Calculated properties

1. ScBN2 (space group R-3m, no. 166): DFT-LDA formation energy -0.6 eV per atom
2. GaInSiGeO7 (space group P1, no. 1): DFT (PBE) formation energy -1.9 eV per atom
3. YAu2 (space group I4/mmm, no. 139): MS2 (remark: doubtful: it includes the strain energy of another functional's geometry) formation energy -0.9 eV per atom [experiment: formation enthalpy -253.8 kJ/mol, or -0.8768 eV/atom (high-temperature direct synthesis calorimetry)]
4. Mg2AsH (space group P4/mmm, no. 123): r2SCAN meta-GGA formation energy -0.5 eV per atom
5. BaCaZr2O6 (space group Fm-3m, no. 225): r2SCAN meta-GGA formation energy -3.5 eV per atom
6. CaNdV2O5 (space group P4/mmm, no. 123): r2SCAN+rVV10 (remark: doubtful: it includes the strain energy of another functional's geometry) formation energy -3.0 eV per atom
7. GeC2O6 (space group C222, no. 21): DFT (PBEsol) formation energy -1.0 eV per atom
8. In2YAlN4 (space group P1, no. 1): PET-OMat-S+D3(BJ) (machine-learned potential) formation energy -0.8 eV per atom
9. Hf3SnO8 (space group P-4m2): r2SCAN meta-GGA (remark: doubtful: it includes the strain energy of another functional's geometry) formation energy -3.3 eV per atom
10. NaBiSe2 (space group R3m): DFT (PBEsol) formation energy -0.5 eV per atom
11. hexagonal Ni2In (space group P63/mmc, no. 194): SCAN (remark: doubtful: it includes the strain energy of another functional's geometry) formation energy 0.0 eV per atom
12. Ta2W2GeSi7 (space group Imm2, no. 44): DFT (PBE) formation energy -0.3 eV per atom
13. Ga5P4As (space group R3m): SevenNet-l3i5+D3(BJ) (machine-learned potential) formation energy -0.4 eV per atom
14. BiSb3Te6 (space group R3m, no. 160): revPBE+D3 formation energy -0.2 eV per atom
15. Co3PdSiGe (space group Pm, no. 6): SevenNet-0 (machine-learned potential) formation energy -0.3 eV per atom
16. K2TaBiO6 (space group P4/mmm, no. 123): DFT (PBE) formation energy -1.9 eV per atom